{"formula": "LaAgOSe", "sg": "#129", "case": "+2% axial strain along [001] at fixed cross-section", "xc": "MACE-MPA-0 (machine-learned potential)", "lowest zone-center optical phonon frequency (negative if imaginary) [cm-1]": 35.87}
{"formula": "Al4SnSiSe2", "sg": "#82", "xc": "LDA", "remark": "doubtful", "m_e* [mₑ]": 0.34}
{"formula": "WSe2", "sg": "#160", "case": "fixed WS2 cell", "xc": "LDA", "calculated smallest valence-to-conduction band gap at the same k-point [eV]": 1.512, "experimental value": "unstrained WSe2 (P63/mmc): smallest direct gap = 1.62 eV (300 K, piezoreflectance)"}
{"formula": "CdHgZn4S6", "sg": "P3m1", "xc": "PET-OMat-S+D3(BJ) (machine-learned potential)", "remark": "without LO-TO splitting", "highest Γ-point phonon frequency [cm-1]": 338}